Simulation summary

Calculations on As4 Be2 Si1 Sn1 in I-4, No. 82 with DFT (PBEsol) (remark: doubtful) yield a static εr of 13.8.

Calculations on Au3 Ga1 In2 O6 in C2/m, No. 12 with SevenNet-l3i5 (machine-learned potential) yield a volume of 14.4 A^3/atom.

Calculations on Cs1 Na1 Nb2 O6 in Pm, No. 6 with r2SCAN meta-GGA (remark: doubtful) yield an average electron effective mass of 0.55 m0.

Calculations on Ba2SrPbTeS3 in Pm with vdW-DF-cx yield a volume of 31.8 A^3/atom.

With DFT (PBEsol), we obtain for In1 Mg5 Zn1 in P4/mmm, No. 123 (remark: doubtful: the k-mesh, or the interpolation on it, may be too coarse) a mean density of states in a window of roughly ±0.2 eV centred on EF of 0.413 states/eV per atom.

With MACE-MPA-0 (machine-learned potential), we obtain for Co1 Ir1 Si4 Ta2 Zr2 in C222, No. 21 an E_form of -0.57 eV atom⁻¹.

Calculations on HfFeIrZn in F-43m (on the lattice of TiFeIrZn) with DFT-LDA yield a magnetic moment per atom of 0.10 Bohr magnetons per atom.

With HSE06 hybrid DFT, we obtain for ScAlWO6 in P-31c a lowest zone-centre optic mode frequency (negative when imaginary) of 36.47 cm-1.

Calculations on Ge3 Si2 Sn1 in Imm2, No. 44 with r2SCAN+rVV10 yield an E_form of 0.05 eV atom⁻¹.

Calculations on Cu2 Ge1 Hg1 S2 Se1 Te1 in Cm, No. 8 with HSE06 hybrid DFT yield a calculated VBM–CBM gap of 0.74 eV.

Calculations on Ti7InN2 in Fm-3m with DFT (PBEsol) (remark: without LO-TO splitting) yield a highest phonon wavenumber at q = 0 (without LO–TO splitting) of 616 cm-1.

With r2SCAN+D3(BJ), we obtain for Li3 O4 Rh1 in Cmmm, No. 65 ((010) biaxial strain, ε = -1%) a magnetic moment per atom of 0.00 Bohr magnetons per atom.

Calculations on Ba2 Si1 Zn1 in R3m, No. 160 (using the Ba2AuSi cell parameters) with DFT-LDA yield a mean density of states in a window of roughly ±0.2 eV centred on EF of 0.727 states/eV per atom and an average electron speed at the Fermi level of 2.724 10⁵ m/s.

Calculations on Ag1 La1 Na1 Y1 in P4mm, No. 99 with r2SCAN meta-GGA (remark: doubtful) yield a phonon-limited basal-plane resistivity at room temperature of 190.8 micro-ohm cm, a ρc (phonon-limited, 300 K) of 337.4 micro-ohm cm, an electron-phonon coupling strength λ of 2.235 and an electronic mean free path at room temperature of 1.281 nm.

Calculations on Zn3In3As2PTe3 in Cm with BLYP+D3 (remark: doubtful: it includes the strain energy of another functional's geometry) yield a mixing enthalpy with respect to R3m ZnInAsTe and R3m ZnInPTe of -0.476 meV per atom.

With SG4, we obtain for ordered MgIn0.5Ga0.5 in P4/mmm, No. 123 a mean density of states in a window of roughly ±0.2 eV centred on EF of 0.371 states/eV per atom.

With DFT (PBEsol), we obtain for hexagonal CdTe (shear strain of +1.5% between the [11-20] and [1-100] directions) a lowest zone-centre optic mode frequency (negative when imaginary) of 26.42 cm-1.

With DFT (PBEsol), we obtain for Li2 S4 Si1 Zn1 in Pmn21, No. 31 a static εr of 7.4.

Calculations on F2 H1 Tl1 in R-3m, No. 166 (-1% uniaxial deformation along [0001]) with DFT (PBEsol) yield a volume of 19.2 A^3/atom.

Calculations on Ba4 Ge1 Si1 Te8 in Pm, No. 6 with PBEsol+D3(BJ) yield a calculated VBM–CBM gap of 0.70 eV.

With r2SCAN meta-GGA, we obtain for Be1 Cd1 Ge2 P4 in I-4, No. 82 a hole effective mass mh* harmonically averaged over directions of 0.246 m0.

With r2SCAN+rVV10, we obtain for tungstenite (WS2) in P63/mmc, No. 194 a calculated VBM–CBM gap of 1.13 eV. Measurements on it find a band gap of 1.35 eV (2H).

With optPBE-vdW, we obtain for Au1 Be1 Cu1 Se4 Si1 in I-4, No. 82 a highest Γ-point phonon frequency of the simulation cell of 476.2 cm-1.

With DFT-LDA, we obtain for Ba1 Mo1 O6 Sr1 Zn1 in F-43m, No. 216 an average electron effective mass of 1.41 m0.